Simulation summary

DFT-r2SCAN predicts that ordered AgIn0.5Ga0.5Te2 (I-4) has a volume of 32.4 Å³ per atom.
DFT-r2SCAN gives Er2Ga2Mg (P4/mbm) a volume of 22.5 Å³ per atom.
DFT-r2SCAN gives CaMoN3 (C2/m) a volume of 14.0 Å³ per atom.
DFT-r2SCAN gives CaHfO7Si2 (C2) a volume of 12.3 Å³ per atom.
DFT-r2SCAN predicts that Ba3Sn2O7 (I4/mmm) has a volume of 15.5 Å³ per atom.
DFT-r2SCAN predicts that C4TaTi3 (Pm-3m) has a volume of 10.4 Å³ per atom.
DFT-r2SCAN predicts that NbO (Pm-3m) has a volume of 12.5 Å³ per atom. Experiment gives NbO (Pm-3m) a volume of 12.44 Å³/atom (diffraction).
DFT-r2SCAN predicts that Hf5N4 (I4/m) has a volume of 12.8 Å³ per atom.
DFT-r2SCAN gives HfNZr2 (Cmc21) a volume of 17.9 Å³ per atom.
DFT-r2SCAN gives GaPuSb2 (C2221) a volume of 26.1 Å³ per atom.
r2SCAN+rVV10 gives chalcopyrite As2BeSn (I-42d) a volume of 22.0 Å³ per atom.
DFT-r2SCAN predicts that Ta4GaAlC2 (P-6m2) has a volume of 14.2 Å³ per atom.
DFT-r2SCAN predicts that In3La9O2 (P-3m1) has a volume of 28.8 Å³ per atom.
r2SCAN+rVV10 gives rock-salt CaO (Fm-3m) a volume of 13.7 Å³ per atom. Experiment gives it a volume of 13.95 Å³/atom (298 K, diffraction).
DFT-r2SCAN predicts that AlB2Ir5Mg2 (P4/mbm) has a volume of 12.9 Å³ per atom.
r2SCAN+rVV10 gives Ag2SiTe3 (Imm2) a volume of 29.9 Å³ per atom.
DFT-r2SCAN gives CNORb (Ima2) a volume of 18.2 Å³ per atom.
DFT-r2SCAN predicts that MoTi (Cmmm) has a volume of 15.8 Å³ per atom.
DFT-r2SCAN predicts that tetragonal Mo2N has a volume of 12.0 Å³ per atom. Experiment gives it a volume of 11.76 Å³/atom (diffraction).
DFT-r2SCAN gives Co2Fe3Ga3 (R3m) a volume of 12.1 Å³ per atom.
DFT-r2SCAN predicts that N6YZr5 (C2/m) has a volume of 12.4 Å³ per atom.
DFT-r2SCAN predicts that Zr2MoIn (Fm-3m) has a volume of 20.3 Å³ per atom.
r2SCAN+rVV10 predicts that Pa2S6V (P21/c) has a volume of 20.1 Å³ per atom.
DFT-r2SCAN gives LuNiAl (P-62m) a volume of 17.0 Å³ per atom.
DFT-r2SCAN gives CuGaTi2 (P4/mmm) a volume of 14.9 Å³ per atom.
r2SCAN+rVV10 gives orthorhombic MgGeN2 (Pna21) a volume of 11.7 Å³ per atom.
DFT-r2SCAN predicts that GaLi2Mg2 (Cmcm) has a volume of 18.2 Å³ per atom.
DFT-r2SCAN predicts that alpha-Zr (P63/mmc) has a volume of 23.5 Å³ per atom. When it is measured, the volume is 23.28 Å³/atom (diffraction).
r2SCAN+D4 gives BiGeTe3 (P-31m) a volume of 34.5 Å³ per atom.
r2SCAN+rVV10 predicts that Be3Co (I4/mmm) has a volume of 8.3 Å³ per atom.
r2SCAN+rVV10 predicts that Sc2Te4Zr (C2/m) has a volume of 28.2 Å³ per atom.
DFT-r2SCAN gives B20 CoGe a volume of 12.1 Å³ per atom.